Simulation summary

crystal  symmetry  case  measured  theory  remark  result
trigonal selenium  -  -  band gap = 1.74 eV  DFT (LDA)  -  theoretical band gap 0.76 eV
C2 Mo1 Si1  P3m1, No. 156  -  -  DFT-PBEsol  -  density of states within about 0.2 eV of the Fermi level 0.305 states/eV per atom; mean Fermi velocity 3.589 10⁵ m/s
quartz (silica)  P3_221, No. 154  -  highest zone-centre phonon = 1157 cm⁻¹ (1.5 K, infrared reflectivity fit)  CHGNet 0.3.0+D3(BJ) (machine-learned potential)  without LO-TO splitting  highest zone-center phonon frequency 1095 cm⁻¹
Ba2 O6 Ti1 Zr1  Fm-3m, No. 225  uniaxial strain ∥ [110]: +0.5%  -  DFT-PBEsol  doubtful  hole mass (harmonic mean over directions) 1.189 m_e
Al2SbAs  P3m1  -  -  r2SCAN+rVV10  -  mean electron effective mass 0.14 electron masses
La1 Nb1 O6 Sr2  Pmm2, No. 25  -  -  DFT-PBE  -  theoretical smallest direct gap 2.801 eV
Hf1 Se4 Sn1  -  two-dimensional (2D) nanosheet, in the unit cell of HfSnS4  -  PET-MAD-S 1.6 (machine-learned potential)  without LO-TO splitting  highest zone-center phonon frequency 261 cm⁻¹
TlBiI4  Cmmm  -  -  DFT-PBEsol  -  mean electron effective mass 0.29 electron masses
Cr1 Mo1 N2  P-6m2, No. 187  -  -  rSCAN  not the ground state  density of states within about 0.2 eV of the Fermi level 0.620 states/eV per atom; mean Fermi velocity 2.565 10⁵ m/s; spin polarisation near the Fermi level 58.13 %; largest spin moment on one atom 1.473 μB
InSbSe3  R3m  -0.75% biaxial strain in the (0001) plane  -  DFT (LDA)  -  energy relative to the unstrained cell 0.882 meV/atom; mean in-plane stress, positive in tension -0.747 GPa
Mn2 Te3 Zn1  P-3m1, No. 164  -  -  MACE-MPA-0 (machine-learned potential)  -  lowest optical phonon at the zone centre (negative if imaginary) 43.00 cm⁻¹
ordered Cd0.5Zn0.5O  P3m1, No. 156  +3% [0001]/[1-100] shear strain  -  DFT-PBE  -  energy relative to the unstrained cell 0.794 meV/atom; shear stress 0.590 GPa
titanium orthosilicate (TiSiO4)  Pmma, No. 51  -  -  PET-OMAD-S (machine-learned potential)  -  volume 20.4 Å³ per atom
Sc2 Se2 Te1  -  two-dimensional (2D) nanosheet, biaxial in-plane strain ε = -0.75%  -  DFT-PBE  -  mean electron effective mass 0.52 electron masses
Al3 Ga2 In3 N8  P3m1, No. 156  -  -  HSE06@PBE  -  theoretical band gap 1.51 eV
Ga1 In3 S1 Se3  P3m1, No. 156  biaxial ε∥ = -1.2%, (0001) plane  -  PBE+D3(BJ)  -  lowest optical phonon at the zone centre (negative if imaginary) 18.87 cm⁻¹